DFT-LDA run on Hf2MoSnS8, sheet finished: net magnetic moment = 0.00 μB per atom
GGA-PBEsol run on FeNi [#221] finished: net magnetic moment = 1.71 μB per atom [observed: Fe0.5Ni0.5 (alloy, Fm-3m): saturation moment per atom = 1.56 μB (single crystal, 300 K, disordered, volume magnetization)]
GGA-PBEsol run on Ge₃S₂Se [#164] finished: lowest optical phonon at the zone centre (negative if imaginary) = -89.01 cm⁻¹
PBE+U run on AgAu₂VO₄ [#15] finished: largest spin moment on one atom = 0.000 μB
DFT-LDA run on Li₂AgSn [#216], P = 20 GPa finished: density of states within about 0.2 eV of the Fermi level = 0.212 states/eV per atom, mean Fermi velocity = 11.46 10⁵ m/s
GGA-PBEsol run on hexagonal tungsten mononitride [#187], -1% equibiaxial strain in (11-20) finished: density of states within about 0.2 eV of the Fermi level = 0.482 states/eV per atom, mean Fermi velocity = 7.348 10⁵ m/s, energy relative to the unstrained cell = 5.305 meV/atom, mean in-plane stress, positive in tension = -8.407 GPa
GGA-PBE run on Bi₂TiAlO₆ [#123] finished: formation energy = -1.96 eV per atom
PET-MAD-S 1.6 (machine-learned potential) run on WZrTe₄, two-dimensional crystal finished: formation energy = -0.48 eV per atom
DFT-LDA run on tungsten(IV) sulfide [#194], uniaxial ε_[1-100] = +1.5%, ε_⊥ = 0 finished: hole mass (harmonic mean over directions) = 0.609 m_e [observed: WS2 (single layer, P63/mmc): hole mass = 0.4 m_e (monolayer, film, 110 K, ARPES)]
GGA-PBE run on cadmium dichloride, two-dimensional crystal finished: mean in-plane Young's modulus of the sheet = 24.13 N/m
r²SCAN run on MnFeP2S6, sheet finished: net magnetic moment = 0.90 μB per atom
GGA-PBE run on t-tellurium, -2.25% uniaxial strain parallel to [11-20] finished: volume = 34.2 Å³ per atom [observed: unstrained Te (P3121): volume = 34.00 Å³/atom (diffraction)]